DFT results

formula  space group  system  theory  remark  result  experiment
Sc4PS2  Cmcm  -  PBEsol  -  E_form -1.64 eV/atom  -
Ga2IrZr  Cmcm, no. 63  neutral gallium on the iridium site (GaIr), 32-atom supercell  LDA  -  density of states within about 0.4 eV of the Fermi energy 0.326 states/eV per atom  -
Ni2MgSi2  I4/mmm, no. 139  germanium at the silicon position (GeSi), 1 in every 10 substituted  HSE06  -  energy of substitution 0.39 eV  -
Mg3S2Se  Cc, no. 9  neutral magnesium vacancy (VMg) (site 2 of 3), 72-atom supercell  PBEsol  -  theoretical widest gap in the density of states around E_F 2.573 eV; theoretical energy gap between occupied and unoccupied states 0.000 eV  -
Nb  -  thin (001)-oriented layer, t ≈ 14 Å, outermost Nb atoms replaced with Mo  PBEsol  -  density of states within about 0.2 eV of the Fermi energy 0.807 states/eV per atom  -
SnTa2HfSe8  P2/m, no. 10  neutral tantalum self-interstitial (Ta_i), 36-atom cell, chemical potentials of the pure elements  rVV10  -  E_f 0.15 eV  -
MnCaCl4  -  aluminum at the manganese position (AlMn) in a sheet, 1 in every 6 substituted  HSE06  -  theoretical widest gap in the density of states around E_F 4.520 eV; net magnetic moment of the simulation cell (spin only) 24 μB; largest single-site spin moment (m_max) 4.563 μB  -
CuIrBa  C2/m, no. 12  -  PET-OMat-S (machine-learned potential)  -  E_form -0.07 eV/atom  -
SrTa2O6  C2/m  -  PBEsol  -  polycrystalline shear modulus in the Voigt-Reuss-Hill approximation 50.01 GPa; VRH-averaged elastic modulus E 128.5 GPa; Poisson's ratio (Voigt–Reuss–Hill average) 0.285; polycrystalline longitudinal sound velocity 4.917 km/s; isotropic aggregate V_S 2.697 km/s; θ_D^el 365.9 K  -
Cu4Au5Ge(110) surface  P4/mmm, no. 123  slab thickness = 6.6 Å  BEEF-vdW  doubtful  density of states within about 0.2 eV of the Fermi energy 0.338 states/eV per atom  -
FeGdSi  P4/nmm, no. 129  -  PBEsol  -  lattice constant a 3.989 Å; unit-cell parameter c 6.556 Å  a = 4.007, c = 6.806 Å (polycrystal, powder X-ray diffraction)
W3MoSi4Ge4  Immm, no. 71  -  optPBE-vdW  doubtful: it includes the strain energy of another functional's geometry  E_form -0.03 eV/atom  -